DFT results

At the DFT (r2SCAN) level, monoclinic Ca2YRuO6 in C2/m, No. 12 (remark: not the ground state) shows a cell volume per atom of 13 Å³ per atom.

According to DFT (r2SCAN), tetragonal ordered Li0.5Na0.5AlSe2 in I-42m, No. 121 has a cell volume per atom of 25 Å³ per atom.

At the CHGNet 0.3.0+D3(BJ) (machine-learned potential) level, As in P42/mnm shows a cell volume per atom of 21 Å³ per atom. In experiments on As (R-3m), the volume is 21.52 Å³/atom (299 K, diffraction).

According to CHGNet 0.3.0 (machine-learned potential), K2NiF4-type Ba2SnO4 (pressurized to 3 GPa) has a cell volume per atom of 17 Å³ per atom. In experiments on Ba2SnO4 (I4/mmm) at ambient pressure, the volume is 16.17 Å³/atom (diffraction).

At the HSE06+D3 level, C10H8N2S2 in P21/c (at 1 GPa) shows a cell volume per atom of 10 Å³ per atom. Experiment gives C10H8N2S2 (P21/c) at ambient pressure a volume of 10.94 Å³/atom (153 K, diffraction).

According to DFT-PBEsol, monoclinic Sr3WS6 in C2/m, No. 12 has a cell volume per atom of 25 Å³ per atom.

At the r2SCAN+D3(BJ) level, triclinic C4H6N4O3S2 in P-1, No. 2 (pressurized to 2 GPa) shows a cell volume per atom of 9 Å³ per atom. As measured, C4H6N4O3S2 (P-1) at ambient pressure has a volume of 10.81 Å³/atom (100 K, diffraction).

At the HISS level, hexagonal Nb2RuAg3 in P6_3/mmc, No. 194 shows a cell volume per atom of 17 Å³ per atom.

According to DFT-PBEsol, monoclinic Pb3SiC in Cm, No. 8 has a cell volume per atom of 25 Å³ per atom.

According to DFT (r2SCAN), cubic MoRuCo4 in F-43m, No. 216 (remark: doubtful) has a cell volume per atom of 12 Å³ per atom.

According to DFT-PBEsol, Fe7InAl4 in P-3m1 has a cell volume per atom of 12 Å³ per atom.

At the DFT (r2SCAN) level, RhCu7 in P-6m2 (at 2.5 GPa) shows a cell volume per atom of 13 Å³ per atom.

According to DFT-PBEsol, KTaO3 in Pm-3m (+1% biaxial strain in the (110) plane) has a cell volume per atom of 13 Å³ per atom. Experimentally, unstrained KTaO3 (Pm-3m) has a volume of 12.69 Å³/atom (298 K, diffraction).

According to MACE-MPA-0 (machine-learned potential), tetragonal PuSe2 in P4/nmm, No. 129 ((001) biaxial strain, ε = +0.5%) has a cell volume per atom of 23 Å³ per atom.

At the DFT-PBEsol level, tetragonal AgCu3Au3 in I4mm, No. 107 shows a cell volume per atom of 15 Å³ per atom.

According to SevenNet-0+D3(BJ) (machine-learned potential), cubic NaBaTiBiO6 in F-43m, No. 216 has a cell volume per atom of 14 Å³ per atom.

At the DFT-PBEsol level, AgAlS2 in Pna21 (+1.5% uniaxial strain along [001]) shows a cell volume per atom of 21 Å³ per atom. In experiments on unstrained AgAlS2 (P3m1), the volume is 18.14 Å³/atom (diffraction).

At the Stillinger-Weber (force field) level, trigonal Cd3Zn3S2Se4 in P3m1, No. 156 shows a cell volume per atom of 24 Å³ per atom.

At the DFT (r2SCAN) level, trigonal Rh5PtNi4 in P3m1, No. 156 (remark: doubtful) shows a cell volume per atom of 13 Å³ per atom.

According to rVV10, monoclinic C8H8BrNO2 in P2_1, No. 4 has a cell volume per atom of 10 Å³ per atom. In experiments on C8H8BrNO2 (P21), the volume is 10.97 Å³/atom (296 K, diffraction).

According to DFT-PBEsol, tetragonal SrMnGe in P4/nmm, No. 129 has a cell volume per atom of 24 Å³ per atom. As measured, it has a volume of 24.24 Å³/atom (diffraction).

According to DFT-PBEsol, orthorhombic ZnGaNO in Pca2_1, No. 29 has a cell volume per atom of 12 Å³ per atom.

At the r2SCAN+rVV10 level, trigonal ZrTeSe in P-3m1, No. 164 shows a cell volume per atom of 28 Å³ per atom.

According to DFT-PBEsol, cubic Mn3Ga in Fm-3m, No. 225 ((111) biaxial strain, ε = +1%) has a cell volume per atom of 12 Å³ per atom.